First-principles data

Within DFT (r2SCAN), tetragonal rutile tin dioxide (pressure: 5 GPa) is found to have a bulk elastic modulus of 232 GPa. When SnO2 (rutile, P42/mnm) at ambient pressure is measured, the bulk modulus is 212.3 GPa.
InGaSb2 [P3m1] was studied in PET-MAD-S 1.6+D3(BJ) (machine-learned potential), where its bulk elastic modulus equals 46 GPa.
Within MACE-MPA-0+D3(BJ) (machine-learned potential), Al3P2As [Cc] is found to have a bulk elastic modulus of 99 GPa.
AuCu5Br6 [P3m1] was studied in GFN1-xTB (tight binding), where its bulk elastic modulus equals 47 GPa.
titanium orthosilicate (TiSiO4) [Cmmm] was studied in r²SCAN+D3(BJ), where its bulk elastic modulus equals 275 GPa.
Within DFT (PBE), AuBi2 [Fm-3m] is found to have a bulk elastic modulus of 65 GPa.
ReSSe [P-3m1] was studied in optB88-vdW, where its bulk elastic modulus equals 44 GPa.
PtNiAl4 [I422] was studied in EAM (force field), where its bulk elastic modulus equals 59 GPa.
Pt7Au [Fm-3m] was studied in EAM (force field), where its bulk elastic modulus equals 267 GPa.
CsGeI2Br [P4/mmm] was studied in MACE-MPA-0 (machine-learned potential), where its bulk elastic modulus equals 20 GPa.
Within DFT (PBEsol), ZrCd3 [Pm-3m] is found to have a bulk elastic modulus of 91 GPa.
Within PET-OMat-S (machine-learned potential), Mo4RuCo [R-3m] is found to have a bulk elastic modulus of 203 GPa.
GeSSe [P3m1] was studied in DFT (LDA), where its bulk elastic modulus equals 43 GPa.
iridium (Ir) was studied in MACE-MPA-0 (machine-learned potential), where its bulk elastic modulus equals 447 GPa. When Ir (Fm-3m) is measured, the bulk modulus is 355 GPa (fcc).
Within SevenNet-l3i5 (machine-learned potential), NiAgCu2 [R3m] is found to have a bulk elastic modulus of 138 GPa.
Within vdW-DF2, ZnSnO2 [P4mm] is found to have a bulk elastic modulus of 48 GPa.
Within SCAN, simple cubic germanium is found to have a bulk elastic modulus of 79 GPa. In experiments on Ge (4-coordinated, Fd-3m), the bulk modulus is 75 GPa.
Within DFT (r2SCAN), wurtzite silicon carbide is found to have a bulk elastic modulus of 228 GPa. Experiment gives SiC (phase not stated) a bulk modulus of 224 GPa.
Within DFT (PBEsol), cubic mercuric fluoride (cell parameters taken from CdF2) is found to have a bulk elastic modulus of 153 GPa. In the lab, HgF2 (Fm-3m) shows a bulk modulus of 94.4 GPa (powder, high-pressure X-ray diffraction).
Within DFT (PBE), simple cubic silicon (pressure: 10 GPa) is found to have a bulk elastic modulus of 143 GPa. Experimentally, Si (Fd-3m) at ambient pressure has a bulk modulus of 98.8 GPa (300 K).
BaCaCu2Se4 [P4/mmm] was studied in DFT (PBE), where its bulk elastic modulus equals 44 GPa.
Hf3ZrN4 [Cmmm] (cell parameters taken from Hf3TiN4) was studied in PET-MAD-S 1.6 (machine-learned potential), where its bulk elastic modulus equals 286 GPa.
Within DFT (r2SCAN), vacancy-ordered double perovskite cesium hexachlorotungstate(IV) [Fm-3m] is found to have a bulk elastic modulus of 13 GPa.
Within PET-MAD-S 1.6 (machine-learned potential), lead zirconate (PbZrO3) [Pm-3m] (cell parameters taken from PbTiO3) is found to have a bulk elastic modulus of 317 GPa. Measurements on PbZrO3 (orthorhombic (I), Pbam) find a bulk modulus of 154 GPa (Birch-Murnaghan fit with K' fixed at 4, high-pressure X-ray diffraction).